DFT results

formula  space group  system  theory  remark  result  measured
spinel CoCr2O4  Fd-3m, #227  -  HSE06+D3  D3 may have made this false  net magnetic moment 0.4 μB per atom  saturation moment per atom = 0.0257 μB (spinel)
LiCu3TiS4  P-43m, #215  -  r2SCANh  -  volume 18 Å³ per atom  -
CsInTe2  C2/c  -  PBE+D3  it relaxed far from the starting structure  volume 43 Å³ per atom  volume = 42.56 Å³/atom (293 K, diffraction)
Heusler Ru2MnGa  Fm-3m  on the r2SCAN structure  RPA  from α-Mn  formation energy -0.3 eV per atom  -